Calculated properties

At the DFT (LDA) level, Ni2Co2Ru (R-3m) shows a net magnetization of 0.78 μB per atom.
At the DFT (PBEsol) level, Cd4SSe2Te (P-4m2) shows a Θ_D (elastic) of 181.8 K.
At the hybrid DFT (HSE06) level, Hf2SnSiO8 (Cmm2) shows an electron effective mass of 0.55 mₑ.
At the PET-OMat-S (machine-learned potential) level, CdAs2 (I4122) (-1.5% axial strain in the [110] direction) shows a lowest ω_opt(Γ) (< 0 if imaginary) of 45.59 cm-1.
According to DFT (PBEsol), RbIrSe2 (R-3m) (remark: doubtful) has an ε_s of 12.9.
According to DFT (LDA), IrCr7 (I4/mmm) (remark: doubtful: the run may have ended in a false, metastable or unconverged electronic or spin state) has a density of states within about 0.2 eV of the Fermi energy of 1.418 states/eV per atom and a maximum local spin moment of 0.001 μB.
At the DFT (r2SCAN) level, ordered Ba0.5Ca0.5O2 (C2/m) shows a cell length a of 6.234 Å, a cell length b of 5.094 Å, a density ρ of 4.484 g/cc, an average nearest-neighbor distance ⟨d_NN⟩ of 1.802 Å and a mean bond length at the Ba site for 8-fold coordination of 2.723 Å.
According to DFT (r2SCAN), Zn3Cd2S4Se (R3m) has a hole eff. mass (directional harmonic avg.) of 0.417 mₑ.
According to DD-RSH-CAM, solid hydrogen peroxide (HO) (at a pressure of 8 GPa) has a computed band-gap energy of 10.90 eV.
At the HISS level, Cu2AuPd (R3m) shows a density of states within about 0.2 eV of the Fermi energy of 0.249 states/eV per atom and an average Fermi velocity of 11.34 10⁵ m/s.
According to optB88-vdW, Au2RhSc (P4/mmm) has a density of states within about 0.2 eV of the Fermi energy of 0.178 states/eV per atom.
At the MEAM (force field) level, B1 AlN (at a pressure of 15 GPa) shows a volume of 8.2 Å³/atom. Experiment gives AlN (P63mc) at ambient pressure a volume of 10.43 Å³/atom (diffraction).
According to r²SCAN+rVV10, RhHfSi2 (Pmn21) has a heat of formation of -0.76 eV per atom.
At the MACE-MPA-0 (machine-learned potential) level, RuW3 (Pm-3n) shows a volume of 15.1 Å³/atom.
At the LAK level, HgSr2O2Cl2 (C2/m) (remark: doubtful: it includes the strain energy of another functional's geometry) shows a heat of formation of -2.31 eV per atom.
At the PBE0 level, Ca2BN2Br (R-3m) (on the lattice of Ca2BN2Cl) shows a computed minimum direct energy gap of 5.387 eV.
At the hybrid DFT (HSE06) level, BiAlBa2O6 (Fm-3m) shows a computed minimum direct energy gap of 1.455 eV.
According to DFT (PBEsol), Al8Pt3Ni (Pm-3m) has a v_L (polycrystal) of 5.192 km/s, a transverse wave speed c_T in a polycrystalline solid of 2.508 km/s and a Θ_D (elastic) of 329.4 K.
According to DFT (r2SCAN), BeNa4As2 (R-3m) has a density ρ of 2.377 g/cc, an average nearest-neighbor distance ⟨d_NN⟩ of 2.585 Å, a cell length a of 5.031 Å, a lattice constant c of 23.98 Å and an average distance from the Na site to the atoms in its nearest-neighbour shell of 3.512 Å.
According to DFT (r2SCAN), B4CO4 (I-4) has a lowest ω_opt(Γ) (< 0 if imaginary) of 487.7 cm-1, a mean phonon thermal conductivity κ_ph at a temperature of 300 K of 130.9 W/m-K, a κ_lat ⊥ c at 300 K of 133.4 W/m-K and an isotropic average of the lattice thermal conductivity tensor at 300 K in the absence of isotopic disorder of 138.1 W/m-K.
According to hybrid DFT (HSE06), KIF2 (P63/mmc) (+3% biaxial strain in the (10-10) plane) has a computed minimum direct energy gap of 2.933 eV, a ΔE vs. the undeformed cell of 4.173 meV atom⁻¹ and an average in-plane stress (σ_xx + σ_yy)/2 (tensile > 0) of 0.808 GPa.
According to DFT (PBEsol), ZrSc2CdO (P4/mmm) has a basal-plane ρλ of 17.39 10⁻¹⁶ Ω m², a ρ_0λ along c of 13.28 10⁻¹⁶ Ω m², a Voigt-Reuss-Hill Poisson ratio ν_VRH of 0.243, a v_L (polycrystal) of 6.019 km/s, a transverse wave speed c_T in a polycrystalline solid of 3.508 km/s and a Θ_D (elastic) of 450.2 K.
According to optB88-vdW, Ni4Ti (I4/m) has a density of states within about 0.4 eV of the Fermi energy of 1.221 states/eV per atom.
At the MACE-MPA-0+D3(BJ) (machine-learned potential) level, Zn2PbCs2O4 (C2/m) (remark: without LO-TO splitting) shows a top zone-centre optical mode of 444 cm-1.
At the rVV10 level, 2H-MoTe2 (-1.5% axial strain in the [1-100] direction) shows a volume of 26.4 Å³/atom. Measurements on unstrained MoTe2 (P63/mmc) find a volume of 24.96 Å³/atom (diffraction).
According to DFT (PBEsol), SnZn4SiO8 (I-4) has a compression modulus of 116 GPa.
At the DFT (LDA) level, TiCrSi3C5 (P3m1) shows a computed band-gap energy of 0.00 eV.
At the rMS-RPBEl level, MoN (P63/mmc) shows a density of states within about 0.2 eV of the Fermi energy of 0.361 states/eV per atom.
At the DFT (r2SCAN) level, SnMgP2O8 (C2/m) ((100) biaxial strain, ε = -1%) shows a maximum distance from Mg to its first-shell neighbors of 2.178 Å and a strain component in the direction normal to (100) of 0.644 %.
According to PET-OMat-S (machine-learned potential), Sn5S2Se2Te (R3m) ((10-10) biaxial strain, ε = -2.4%) (remark: without LO-TO splitting) has a top zone-centre optical mode of 220 cm-1.
According to DFT (LDA), Sn2CuZnP3Sb (P1) has a density of states within about 0.2 eV of the Fermi energy of 0.351 states/eV per atom.
At the DFT (PBEsol) level, ordered AlP0.75As0.25 (P3m1) shows a volume of 21.1 Å³/atom.